{"formula": "CsK2InCl6", "sg": "No. 148", "xc": "vdW-DF3-opt1", "volume [Å³ per atom]": 32.9}
{"formula": "Na2CdSnS4", "sg": "No. 82", "xc": "r²SCAN", "volume [Å³ per atom]": 26.7}
{"formula": "In4Au4BiSb3", "sg": "P-43m", "xc": "GGA-PBEsol", "volume [Å³ per atom]": 25.0}
{"formula": "WIr5", "sg": "No. 65", "xc": "GGA-PBEsol", "volume [Å³ per atom]": 14.3}
{"formula": "NiAs-type titanium(II) sulfide", "case": "ε_[1-100] = -2.4%, uniaxial", "xc": "r²SCAN", "volume [Å³ per atom]": 14.7, "experiment": "unstrained TiS (P63/mmc): volume 15.18 Å³/atom (diffraction)"}
{"formula": "SnCdTe2", "sg": "No. 156", "case": "-1.5% biaxial strain parallel to (0001)", "xc": "LDA", "volume [Å³ per atom]": 33.4}
{"formula": "rubidium hexachlorohafnate", "sg": "No. 148", "xc": "PET-OMat-S (machine-learned potential)", "volume [Å³ per atom]": 31.5}
{"formula": "MoTlOCl4", "sg": "C2", "xc": "vdW-DF-C09", "volume [Å³ per atom]": 21.9}
{"formula": "Hf2Ta2CN3", "sg": "No. 156", "xc": "SG4", "volume [Å³ per atom]": 11.0}
{"formula": "ordered Ga0.4Al0.6Sb", "sg": "No. 8", "xc": "GGA-PBEsol", "volume [Å³ per atom]": 28.9}
{"formula": "BaAu3In", "sg": "No. 107", "xc": "vdW-DF3-opt2", "volume [Å³ per atom]": 25.5}
{"formula": "lithium zinc arsenide", "sg": "No. 36", "xc": "HSE", "volume [Å³ per atom]": 16.8}
{"formula": "B2PAs", "sg": "P-4m2", "case": "at 4 GPa", "xc": "AM05", "volume [Å³ per atom]": 12.2}
{"formula": "Ga2PBi", "sg": "No. 115", "xc": "r²SCAN", "volume [Å³ per atom]": 25.6}
{"formula": "Ba5SrO2S4", "sg": "C2/m", "xc": "r²SCAN", "volume [Å³ per atom]": 27.8}
{"formula": "LaBiAl2O6", "sg": "No. 107", "xc": "r²SCAN", "volume [Å³ per atom]": 11.0}